First-principles data

* LiCuI2 (P4/mmm): SevenNet-l3i5 (machine-learned potential) (remark: without LO-TO splitting) highest zone-center phonon 189 cm⁻¹
* zincblende AgI, sphalerite-type input structure: PBE+D3(BJ) (remark: without LO-TO splitting) highest zone-center phonon 105 cm⁻¹; vs experiment: AgI (P63mc): highest zone-centre phonon 112 cm⁻¹ (nanostructure, Raman scattering)
* TiNb2Mo3N6 (P3m1): PET-OMAD-S (machine-learned potential) (remark: without LO-TO splitting) highest zone-center phonon 595 cm⁻¹
* InP, -1% equibiaxial strain in (001): PBEsol+D3(BJ) (remark: without LO-TO splitting) highest zone-center phonon 317 cm⁻¹; vs experiment: unstrained InP (zinc blende (B3), F-43m): highest zone-centre phonon 306.9 cm⁻¹ (confocal micro-Raman)
* LiNbO3 (P21/c): DFT-PBEsol (remark: without LO-TO splitting) highest zone-center phonon 898 cm⁻¹; vs experiment: LiNbO3 (R-3): highest zone-centre phonon 738 cm⁻¹ (powder, Raman scattering)
* BP (P-6m2), +2% equibiaxial strain in (0001): rev-vdW-DF2 (remark: without LO-TO splitting) highest zone-center phonon 894 cm⁻¹; vs experiment: unstrained BP (zinc blende, F-43m): highest zone-centre phonon 794 cm⁻¹ (300 K, Raman scattering)
* orthorhombic SrH2: DFT-PBEsol (remark: without LO-TO splitting) highest zone-center phonon 1059 cm⁻¹
* ordered Zr0.5Ti0.5Si (Pmmm): DFT-PBEsol (remark: without LO-TO splitting) highest zone-center phonon 374 cm⁻¹
* ScSbSe2Te, 2D sheet: SevenNet-0 (machine-learned potential) (remark: without LO-TO splitting) highest zone-center phonon 224 cm⁻¹
* Fe3Au (Pm-3m): MACE-MPA-0 (machine-learned potential) (remark: without LO-TO splitting) highest zone-center phonon 218 cm⁻¹
* tetragonal SrC2: DFT-PBE (remark: without LO-TO splitting) highest zone-center phonon 1857 cm⁻¹; vs experiment: highest zone-centre phonon 1850 cm⁻¹ (powder)
* hafnon (HfSiO4): DFT-PBE (remark: without LO-TO splitting) highest zone-center phonon 979 cm⁻¹; vs experiment: highest zone-centre phonon 1018 cm⁻¹ (Raman spectroscopy)
* K3BaSe2I (P4/mmm): PET-OMat-S (machine-learned potential) (remark: without LO-TO splitting) highest zone-center phonon 142 cm⁻¹
* SnGe7 (P-43m): MACE-MPA-0 (machine-learned potential) (remark: without LO-TO splitting) highest zone-center phonon 252 cm⁻¹; vs experiment: Ge0.875Sn0.125 (alloy, diamond cubic, biaxially strained, Fd-3m): highest zone-centre phonon 295 cm⁻¹ (film, 125 K, Raman spectroscopy)
* ordered Mg0.25Zn0.75S0.5Se0.5 (P3m1): DFT-r2SCAN (remark: without LO-TO splitting) highest zone-center phonon 380 cm⁻¹
* ordered Ge0.5Sn0.5SSe, 2D sheet, biaxial in-plane strain ε = -2.4%: PET-OMAD-S (machine-learned potential) (remark: without LO-TO splitting) highest zone-center phonon 354 cm⁻¹
* PbCdSSe (P4/mmm): DFT-PBEsol (remark: without LO-TO splitting) highest zone-center phonon 142 cm⁻¹
* Mg3SSe2 (P3m1), uniaxially strained by -1% along [11-20]: DFT-PBE (remark: without LO-TO splitting) highest zone-center phonon 351 cm⁻¹
* orthorhombic CaCl2 (Pnnm), -2.4% biaxial strain in the (010) plane: DFT-PBE (remark: without LO-TO splitting) highest zone-center phonon 241 cm⁻¹
* InN, +1% equibiaxial strain in (11-20): GFN1-xTB (tight binding) (remark: without LO-TO splitting) highest zone-center phonon 427 cm⁻¹; vs experiment: InN (F-43m): highest zone-centre phonon 457 cm⁻¹ (film, Raman scattering)
* InZn4As3 (P4/mmm): PET-OMAD-S (machine-learned potential) (remark: without LO-TO splitting) highest zone-center phonon 214 cm⁻¹
* ordered Cd0.5Hg0.5S0.75Se0.25 (P3m1), +2% equibiaxial strain in (10-10): DFT-PBE (remark: without LO-TO splitting) highest zone-center phonon 262 cm⁻¹
* CaNi2GaSi (I4mm): PET-OMat-S (machine-learned potential) (remark: without LO-TO splitting) highest zone-center phonon 359 cm⁻¹
* ordered InAs0.5Sb0.5 (P-4m2), under 1.5 GPa pressure: RPBE (remark: without LO-TO splitting) highest zone-center phonon 192 cm⁻¹
* D022 TiAl3: DFT-PBEsol (remark: without LO-TO splitting) highest zone-center phonon 349 cm⁻¹
* A15 V3Ir (Pm-3n): PET-MAD-S 1.6 (machine-learned potential) (remark: without LO-TO splitting) highest zone-center phonon 337 cm⁻¹
* ordered Hf0.5Zr0.5WO4 (P2/m): DFT-PBEsol (remark: without LO-TO splitting) highest zone-center phonon 734 cm⁻¹
* ordered ZnSe0.5Te0.5 (P-6m2): MACE-MPA-0 (machine-learned potential) (remark: without LO-TO splitting) highest zone-center phonon 154 cm⁻¹
* MoS2, 2D sheet, biaxial in-plane strain ε = +3.6%: non-SCC DFTB+LJ (tight binding) (remark: without LO-TO splitting) highest zone-center phonon 691 cm⁻¹
* Fe9PtPd2 (Cmmm): PET-OMat-S (machine-learned potential) (remark: without LO-TO splitting) highest zone-center phonon 270 cm⁻¹
* rock-salt ZrN (Fm-3m): SevenNet-l3i5 (machine-learned potential) (remark: without LO-TO splitting) highest zone-center phonon 452 cm⁻¹
* InAlPBi (R3m), same cell size and shape as InAlPSb: DFT-PBEsol (remark: without LO-TO splitting) highest zone-center phonon 425 cm⁻¹